| formula | symmetry | case | lab value | method | remark | result |
|---|---|---|---|---|---|---|
| EuZnGeS4 | Fddd | - | a = 12.234, b = 20.398, c = 20.682 Å (296 K, diffraction, on the paper's own axes) | vdW-DF-cx | - | length of lattice vector a 12.097 Å; unit-cell parameter b 20.055 Å; c 20.086 Å |
| niningerite (MgS) | - | r2SCAN-optimized structure | bulk modulus 78.9 GPa (powder, high-pressure equation of state) | RPA | - | compression modulus 83 GPa |
| cubic diamond (C) | - | - | shear modulus 536 GPa (diamond, Voigt average of single-crystal constants), Young's modulus 1000 GPa (diamond, type IIa), Poisson's ratio 0.07 (diamond, 298 K), C11 1076 GPa (diamond, 300 K), C12 126 GPa (diamond) | GGA-PBEsol | - | G_iso 527 GPa; E_iso 1138 GPa; Poisson's ratio of a randomly oriented polycrystal 0.0789; C11 1071 GPa; C12 140 GPa; C13 140 GPa |
| YbPO4 | I41/amd | - | volume 11.52 Å³/atom (diffraction) | RPBE | - | mean atomic volume 12.6 Å³ per atom |
| beta-BeI2 | - | - | - | SCAN | - | calculated E_gap 4.57 eV |
| CsCl-type FeAl | - | - | ordered moment 0 μB (for Fe) | revTPSS | - | m_spin(Fe) 1.14 Bohr magnetons |
| ferberite (FeWO4) | P2/c | - | formation enthalpy -1188 kJ/mol (monoclinic) | HSE06+D3 | D3 may have made this false | formation energy -2.01 eV/atom |
| TeCl4 | C2/c | - | - | B3LYP | it relaxed far from the starting structure | calculated lowest direct bandgap 4.63 eV |
| orthoferrite YbFeO3 | - | - | - | r2SCAN meta-GGA | - | m_spin(Yb) 0.90 Bohr magnetons; m_spin(Fe) 3.76 Bohr magnetons |
| LiBa4Ga5Se12 | P-421c | - | - | r2SCAN+D3 | - | formation energy -1.45 eV/atom |
| SrFe2As2 | I4/mmm | - | ordered moment 0.94 μB (for Fe) | r2SCAN0 | - | m_spin(Fe) 3.36 Bohr magnetons |
| LiI | Fm-3m | - | volume 27.00 Å³/atom (diffraction) | AM05 | - | mean atomic volume 26.7 Å³ per atom |